Within DFT-PBE, Ni3TaGeSi3 (Pm, monoclinic) ((001) biaxial strain, ε = -0.75%) is found to have a volume of 14 Å³/atom.
Se (Pm-3m, cubic) was studied in DFT-r2SCAN, where its volume equals 22 Å³/atom. Measurements on Se (P21/c) find a volume of 30.13 Å³/atom (diffraction).
Within PBE+D3(BJ), YLaC2I2 (Cm, monoclinic) is found to have a volume of 26 Å³/atom.
ZnCdO2 (R3m, rhombohedral) (under uniaxial strain of +2% in the [0001] direction) was studied in DFT-PBEsol, where its volume equals 14 Å³/atom.
InGa2Al2As5 (Cm) (-2% uniaxial strain along [010]) was studied in DFT-PBE, where its volume equals 25 Å³/atom.
simple cubic Bi (Pm-3m, cubic) was studied in r2SCAN+D3(BJ), where its volume equals 34 Å³/atom. In the lab, Bi (R-3m) shows a volume of 35.38 Å³/atom (diffraction).
beta-Co (at a pressure of 10 GPa) was studied in EAM (force field), where its volume equals 11 Å³/atom. Experimentally, Co (Fm-3m) at ambient pressure has a volume of 11.13 Å³/atom (diffraction).
CuTa (P-6m2, hexagonal) was studied in DFT-r2SCAN, where its volume equals 15 Å³/atom.
PbK4CS (R3m, rhombohedral) was studied in PET-OMat-S+D3(BJ) (machine-learned potential), where its volume equals 35 Å³/atom.
Within DFT-PBE, Al2NiNb (I-4m2, tetragonal) ((001) biaxial strain, ε = +3%) is found to have a volume of 15 Å³/atom.
orthorhombic LuLaO3 (under uniaxial strain of +3% in the [010] direction) was studied in SevenNet-l3i5 (machine-learned potential), where its volume equals 15 Å³/atom.
Within DFT-PBEsol, Co5Ge2Si3 (P4/mmm, tetragonal) ((001) biaxial strain, ε = +1.5%) is found to have a volume of 11 Å³/atom.